Simulation summary

According to DFT (PBEsol), Sc3CoC4 in Immm (+1.5% biaxial strain in the (001) plane) has a cell parameter a of 3.458 Å, a cell parameter along the b axis of 4.355 Å, a unit cell dimension c of 11.74 Å, a volumetric mass density of 4.541 g/cm³, an average nearest-neighbor distance of 1.866 Å and a shortest Co–X distance (X in the first shell) of 2.042 Å. When Sc3CoC4 (Immm) is measured, a = 3.393, b = 4.369, c = 11.985 Å (X-ray diffraction at room temperature, on the paper's own axes).

According to PET-MAD-S 1.6+D3(BJ) (machine-learned potential), AlBN2 in P-6m2, hexagonal (at a pressure of 3 GPa) (remark: without LO-TO splitting) has a highest phonon wavenumber at q = 0 (without LO–TO splitting) of 1270 cm-1.

According to SevenNet-0 (machine-learned potential), InGaN2 in P-4m2 (-3% biaxial strain in the (001) plane) has a min. optical phonon freq. at Γ (imag. as negative) of 137.0 cm-1.

According to PBE+D3(BJ), Al3As2Sb in P3m1 has a calculated minimum direct band gap of 0.752 eV.

According to DFT (PBEsol), Co3Cu in P-6m2, hexagonal has a cell parameter a of 2.461 Å, a unit cell dimension c of 8.079 Å, a volumetric mass density of 9.419 g/cm³ and an average nearest-neighbor distance of 2.425 Å.

According to DFT (PBEsol), 14H-silicon carbide in P3m1, trigonal ((0001) plane strained biaxially by -1.6%) has an εzz (z normal to the (0001) plane) of 0.371 %.

At the HSE06@PBE level, Al2HfO6Sn in P4/mmm, tetragonal shows a calculated minimum direct band gap of 3.169 eV.

According to DFT (PBEsol), hexagonal GaO3Y in P6_3cm, hexagonal has a bulk elastic modulus of 169 GPa.

At the HSE06@PBE level, HfO6Si2 in C222, orthorhombic shows a calculated minimum direct band gap of 6.967 eV.

According to DFT-LDA, Cr3InN4 in Pm-3m, cubic (remark: not the ground state) has a net magnetization of 0.93 μB per atom.

At the DFT (PBEsol) level, Pr2O3 (praseodymium sesquioxide) in P6/mmm, hexagonal shows a calculated band gap Eg of 0.00 eV. Measurements on Pr2O3 (P-3m1) find a band gap of 3.9 eV (single crystal, optical absorption edge).

According to PET-OMat-S (machine-learned potential), BaCu3Ga4 in P4/mmm, tetragonal ((001) plane strained biaxially by +0.5%) has an energy difference ΔE with respect to the unstrained lattice of 0.214 meV/atom and an average in-plane normal stress (+ tensile, − compressive) of 0.351 GPa.

At the DFT (PBE) level, B4CoFe3 in Pm, monoclinic shows a ΔEf of -0.37 eV per atom.

According to LAK, AlNbO4 (aluminium niobate) in P-4m2, tetragonal (remark: doubtful) has a me* of 0.83 m_0.

According to DFT (PBE), ordered In0.5Ga0.5Se0.25Te0.75 in Fmm2, orthorhombic ((001) plane strained biaxially by -1.2%) (remark: without LO-TO splitting) has a highest phonon wavenumber at q = 0 (without LO–TO splitting) of 236 cm-1.

According to DFT (PBE), a 2D form of SSb6Se2Te6 (remark: doubtful) has an E_vac − E_VBM of 4.99 eV.

At the DFT (PBE) level, a sheet of FeCrO4 (+3% uniaxial strain in its plane, at right angles to a shortest lattice vector) shows a vacuum work function of 7.01 eV.

At the GFN1-xTB (tight binding) level, AsGa3In2N4 in P1, triclinic (ε_[001] = +1.6%, uniaxial) shows an energy difference ΔE with respect to the unstrained lattice of 1.294 meV/atom and a uniaxial stress (tension positive) of 1.648 GPa.

At the MACE-MPA-0+D3(BJ) (machine-learned potential) level, Bi2O2BrI in P4mm shows a bulk elastic modulus of 29 GPa.

At the DFT (PBE) level, ordered ZnSe0.4Te0.6 in Cm, monoclinic shows a hole effective mass (harmonic mean over directions) of 0.185 m_0.

At the DFT (PBEsol) level, bcc tungsten shows a near-Fermi-level density of states (DOS, window half-width ≈ 0.2 eV) of 0.452 states/eV per atom, a mean carrier speed at the Fermi energy of 8.082 10⁵ m/s, an isotropic shear modulus μ (Hill approximation) of 158.5 GPa, an isotropic Young's modulus in the Voigt–Reuss–Hill (VRH) scheme of 408.7 GPa, an elastic modulus C11 of 548.0 GPa and an elastic modulus C12 of 211.5 GPa. Measurements on it find a shear modulus of 152 GPa (single crystal, same in all directions), a Young's modulus of 405 GPa (298 K, fibre), a C11 of 523.3 GPa (single crystal, 300 K, adiabatic) and a C12 of 198 GPa (bcc).

According to DFT (PBEsol), rock-salt hafnium mononitride has a speed of sound (shear waves, polycrystal) of 3.468 km s⁻¹ and a Debye temperature ΘD from the average sound velocity of 509.4 K. Experiment gives it a Debye temperature of 421 K (calorimetric).

At the r²SCAN+rVV10 level, PbSb2O6 (lead metaantimonate) in R3, rhombohedral shows a calculated minimum direct band gap of 2.095 eV.

According to DFT (PBEsol), S2SeSn3 in P-3m1, trigonal has a cell parameter a of 4.112 Å, a unit cell dimension c of 10.06 Å, a volumetric mass density of 5.627 g/cm³, an average nearest-neighbor distance of 2.893 Å, a shortest S–X distance (X in the first shell) of 2.879 Å and a longest S bond length in the first coordination shell of 2.881 Å.